Computed values

DFT-HSE06 gives Tl2As2SnS6 in P-3 a calculated bandgap energy of 1.72 eV. When Tl2As2SnS6 (P-3) is measured, the band gap is 1.68 eV (powder, diffuse reflectance). DFT (LDA) gives Heusler MnNi2Ge in Fm-3m a net magnetic moment μ of 0.96 μB/atom. HSEsol predicts that a 2D form of GeSb2Se4 has a calculated bandgap energy of 0.36 eV. PET-MAD-S 1.6 (machine-learned potential) predicts that tetragonal LaTeF in P4/nmm has a G_VRH of 29.63 GPa, a modulus of elasticity (Hill average) of 77.98 GPa, an elastic stiffness coefficient c11 of 110.0 GPa, an elastic stiffness coefficient c12 of 57.61 GPa, an elastic stiffness coefficient c13 of 54.76 GPa and an elastic stiffness coefficient c33 of 86.73 GPa. DFT-PBEsol predicts that Mn2FeNi in P4/mmm (-2.25% biaxial strain in the (100) plane, other dimensions held) has a net magnetic moment μ of 1.77 μB/atom. DFT-PBEsol predicts that monoclinic LuTa3O9 in P2_1/m (biaxially strained by -2.25% in the (100) plane, cell otherwise fixed) (remark: doubtful) has a directional harmonic mean hole mass ⟨1/mh*⟩⁻¹ of 1.794 m0. rigid-ion Morse (force field) gives Sr3MgO4 in P4/mmm an elastic stiffness coefficient c44 of 33.79 GPa, a Hill-averaged Poisson ratio of 0.267, a longitudinal sound velocity vl (polycrystalline) of 5.526 km s⁻¹, a S-wave velocity of the polycrystalline material of 3.117 km s⁻¹ and a Debye temperature from elastic constants of 414.1 K. DFT-PBEsol predicts that trigonal FePtNi in P3m1 (+1% (0001) biaxial strain) has a mean density of states in a window of roughly ±0.2 eV centred on EF of 0.876 states/eV per atom, a Fermi velocity averaged over the Fermi surface of 3.996 10⁵ m/s, an electron spin polarization in an energy window around EF of -58.26 %, a maximum atom-resolved spin moment of 2.826 μ_B, a strain-induced change in total energy of 3.183 meV per atom and an average in-plane stress (tensile positive) of 4.584 GPa. HSEsol gives orthorhombic ruthenium diselenide in Pnnm a calculated bandgap energy of 1.30 eV. Measurements on RuSe2 (pyrite, Pa-3) find an optical gap of 1.0 eV (polycrystal). DFT-PBEsol gives Ca3BaO in Pm-3m a calculated density of 3.113 g/cc, an average nearest-neighbor distance of 2.850 Å, an a-axis length of 5.264 Å and a mean bond length between the Ba site and its 12 nearest neighbours of 3.723 Å. DFT-PBEsol predicts that Ru4Ir3 in P3m1 (-1.5% uniaxial strain along [11-20]) has an a-axis length of 2.706 Å, a cell length c of 30.21 Å, a calculated density of 17.18 g/cc, an average nearest-neighbor distance of 2.629 Å, a shortest Ir nearest-neighbour distance of 2.641 Å and a maximum first-shell Ir–neighbour separation r_max of 2.732 Å. DFT-PBEsol predicts that orthorhombic SRO in Pnma (-2.4% (100) biaxial strain) has an atomic volume of 11.7 Å^3/atom. When unstrained SrRuO3 (Pnma) is measured, the volume is 12.08 Å³/atom (diffraction). DFT-PBEsol predicts that cubic indium(I) bromide in Pm-3m has a calculated density of 5.584 g/cc, an average nearest-neighbor distance of 3.350 Å, an a-axis length of 3.869 Å and a mean bond length between the In site and its 8 nearest neighbours of 3.350 Å. In the lab, InBr (orthorhombic, Cmcm) shows a density of 4.96 g/cm³ (298 K). Stillinger-Weber (force field) gives monoclinic ordered HgTe0.25Se0.25S0.5 in Cm a frequency of the lowest Γ-point optical mode (negative values denote imaginary frequencies) of 44.13 1/cm. DFT-PBE predicts that InGaSb2 in P3m1 has an atomic volume of 33.3 Å^3/atom. DFT-PBE gives hexagonal LiIr6P4 in P-6m2 (in the unit cell of LiCo6P4) a mean density of states in a window of roughly ±0.4 eV centred on EF of 0.282 states/eV per atom.